Compound  Symmetry  Theory  Remark  Result  experimental value
Na5Rh2RuO8  C2/m  r2SCAN meta-GGA  -  ρ 5.24 g/cm3; signed distance to the hull of all other phases (positive above) 41 meV atom⁻¹; cohesive energy (E_coh) 4.26 eV atom⁻¹; density of states at the Fermi level 0.20 per eV per atom  -
MnFe2Au  No. 225  r2SCAN meta-GGA  -  volume per atom 14.3 Å^3/atom  -
TaNb4MoAl2  P-4m2  r²SCAN+rVV10  -  volume per atom 16.9 Å^3/atom  -
Li2V3WO8  C2/m  r²SCAN+U  the magnetic order is undecided  largest atomic magnetic moment 1.51 Bohr magnetons; net magnetization 0.39 T; energy by which FM order is favored over the best competing order -18 meV per magnetic atom  -
Ti2NCl2 MXene  -  DFT (PBE)  -  ρ 3.47 g/cm3; signed distance to the hull of all other phases (positive above) -49 meV atom⁻¹; cohesive energy (E_coh) 5.41 eV atom⁻¹; density of states at the Fermi level 0.31 per eV per atom  -
ZrCo2Si4  Cmcm  DFT (PBE)  -  calculated bandgap 0.00 eV  -
NdMn6Ge6  No. 191  r2SCAN meta-GGA  4f levels left out  calculated bandgap 0.00 eV  -
Tl2PbHgF6  No. 146  r²SCAN+rVV10  -  ΔE_f -2.00 eV atom⁻¹  -
MnRe2O8 (manganese(II) perrhenate)  No. 8  r²SCAN+U  -  ΔE_f -1.89 eV atom⁻¹  -
ScGa5(BO3)6  No. 2  r2SCAN meta-GGA  -  net magnetic moment μ 0.00 μ_B/atom  -
Li3NbTe4  No. 215  r2SCAN meta-GGA  -  ΔE_f -0.81 eV atom⁻¹  -
CoNiPd2  No. 139  r2SCAN meta-GGA  -  ΔE_f 0.06 eV atom⁻¹  -
Cs2SnI3Br3  No. 31  r²SCAN+rVV10  -  ρ 4.70 g/cm3; signed distance to the hull of all other phases (positive above) 10 meV atom⁻¹; cohesive energy (E_coh) 2.80 eV atom⁻¹  -
w-boron nitride  -  DFT (PBE)  -  ρ 3.45 g/cm3; signed distance to the hull of all other phases (positive above) 94 meV atom⁻¹; cohesive energy (E_coh) 6.92 eV atom⁻¹  density = 3.48 g/cm³ (wurtzite, 300 K); BN (zincblende, F-43m): cohesive energy = 6.8 eV per atom
Cr2PtGe  No. 123  DFT (PBE)  -  net magnetic moment μ 0.00 μ_B/atom  -
SrCrO2  Amm2  r²SCAN+U  -  ρ 4.98 g/cm3  -
Cs2HgZnF6  R-3m  r²SCAN+rVV10  -  net magnetic moment μ 0.00 μ_B/atom  -
Na5Lu3Fe2O10  No. 12  r²SCAN+U  -  ΔE_f -2.57 eV atom⁻¹  -
PbHfCl6  No. 38  HSE06 hybrid DFT  -  calculated smallest direct gap 2.61 eV  -
Ba2B2O3F4  No. 155  HSE06 hybrid DFT  -  calculated smallest direct gap 7.97 eV; ρ 4.71 g/cm3; signed distance to the hull of all other phases (positive above) 38 meV atom⁻¹  -
SnCl2 (tin(II) chloride)  No. 14  r²SCAN+rVV10  -  volume per atom 29.9 Å^3/atom  SnCl2 (Pnma): volume = 26.49 Å³/atom (diffraction)
EuHg  No. 221  r2SCAN meta-GGA  -  rigidity modulus 22.4 GPa; Young's modulus E 57 GPa  -
Nb2VC2  No. 156  r2SCAN meta-GGA  -  ΔE_f -0.55 eV atom⁻¹  -
Li4SmMg3  No. 63  r2SCAN meta-GGA  -  ΔE_f 0.01 eV atom⁻¹  -